Simulation summary

## PbCaF₄ (010) in P2₁/m, t_film = 7.5 Å
HSE06@PBE results
ionisation energy: 7.7 eV

## ordered NaBr₀.₅Cl₀.₅ (110) in P4/mmm, t_film = 5.8 Å
PBE+D3 results
ionisation energy: 6.8 eV

## BiSbTe₃ in C2/m, sheet, N = 2 layers
HSE06@PBE results
ionisation energy: 4.9 eV

## In₂Ga₂P₃Bi (010) in Cm, t_film = 6.1 Å
DFT-LDA results
ionisation energy: 5.0 eV

## WTiO₅ (100) in Pmn2₁, t_film = 3.8 Å
GGA-PBE results
ionisation energy: 7.0 eV

## Bi₂Te₃, sulfur replacing tellurium (6-fold site) in a sheet, sublattice concentration 1/21
HSE06 hybrid DFT results
ionisation energy: 5.9 eV

## InBP₂ (112̄0) in R3m, t_film = 7.3 Å
r²SCAN+rVV10 results
ionisation energy: 5.2 eV

## ZnCd₂SSe₂ (100) in I4̄m2, t_film = 8.4 Å
HSE06@PBE results
ionisation energy: 6.3 eV

## In2SeS in R3m, sheet, 2 layers
optB88-vdW results
remark: doubtful
ionisation energy: 6.0 eV

## ordered InTe₀.₅Se₀.₅ in R3m, sheet, N = 3 layers
r²SCAN+rVV10 results
remark: doubtful
ionisation energy: 5.6 eV

## antifluorite Rb₂Se (110) in Fm3̄m, t_film = 11.5 Å
GGA-PBE results
ionisation energy: 3.3 eV

## 2H-AlN (101̄0), t_film = 16.2 Å
r2SCAN meta-GGA results
ionisation energy: 5.9 eV
measured: AlN (P63mc): ionisation energy = 9.5 eV (air-exposed epitaxial film, unchanged after sputter and anneal, synchrotron ARUPS)

## α-cristobalite SiO2 in P41212, (001) surface, 7.1 Å film
WC results
ionisation energy: 7.9 eV
measured: SiO2 (amorphous): ionisation energy = 9.4 eV

## Si3GeSn2 in Imm2, (100) surface, 6.1 Å film, hydrogen-capped
r2SCAN meta-GGA results
ionisation energy: 4.7 eV

## wurtzite GaP in P63mc, (11-20) surface, 3.9 Å film
GGA-PBEsol results
ionisation energy: 5.8 eV
measured: GaP (F-43m): ionisation energy = 5.86 eV

## ordered BiBr₀.₅I₂.₅ in Cm, sheet, N = 4 layers
PBE+D3(BJ) results
remark: doubtful
ionisation energy: 6.5 eV

## InTe in R3m, sheet, 1 layer
PBE+D3(BJ) results
ionisation energy: 5.5 eV

## NaSnN in P63mc, (11-20) surface, 5.0 Å film
HSE06 hybrid DFT results
ionisation energy: 4.1 eV

## Cd2STe in P3m1, (11-20) surface, 8.6 Å film
DFT-LDA results
ionisation energy: 5.7 eV

## SiGe in R-3m, (11-20) surface, 7.9 Å film, hydrogen-capped
DFT-LDA results
ionisation energy: 4.7 eV

## ordered In₀.₄Ga₀.₄Al₀.₂As (010) in Cm, t_film = 4.1 Å
SCAN results
ionisation energy: 5.4 eV

## In₃NAsSb (112̄0) in P3m1, t_film = 8.3 Å
r2SCAN meta-GGA results
ionisation energy: 4.9 eV

## cubic CdS (110) in F4̄3m, t_film = 4.2 Å
GGA-PBE results
ionisation energy: 6.0 eV
measured: CdS (phase not stated): ionisation energy = 6.7 eV (single crystal, (110) face, 1x1 surface)

## MoSTe in P3̄m1, sheet, 1 monolayer
PBE+D3(BJ) results
remark: doubtful
ionisation energy: 4.5 eV

## SnC, sheet
SCAN results
ionisation energy: 4.7 eV

## α-SnSe, sheet, N = 3 layers
HSE06@PBE results
ionisation energy: 4.6 eV
measured: SnSe (orthorhombic (GeS-type, Pnma)): ionisation energy = 4.92 eV ((100) face, XPS secondary cut-off)

## R-Nb₂O₅ (100) in C2/m, t_film = 12.9 Å
GGA-PBEsol results
ionisation energy: 5.9 eV
measured: Nb2O5 (phase not stated): ionisation energy = 7.79 eV

## ordered SrHf₀.₅Ti₀.₅O₃ (100) in I4/m, t_film = 11.2 Å
GGA-PBE results
ionisation energy: 6.3 eV

## Sb₂STe₂, neutral vacant antimony site (6-fold site) in a sheet, 35-atom simulation cell
HSEsol results
remark: doubtful: the k-mesh, or the interpolation on it, may be too coarse
ionisation energy: 6.3 eV

## KBiS2, (11-20) film, about 10 Å thick, with Ag for the outermost K
HSE06@PBE results
ionisation energy: 5.7 eV

## NaGaSe2 in I4/mcm, (101) surface, 4.9 Å film
optB88-vdW results
ionisation energy: 4.5 eV

## CsCNO (100) in Pnma, t_film = 11.7 Å
HSE06@PBE results
ionisation energy: 6.8 eV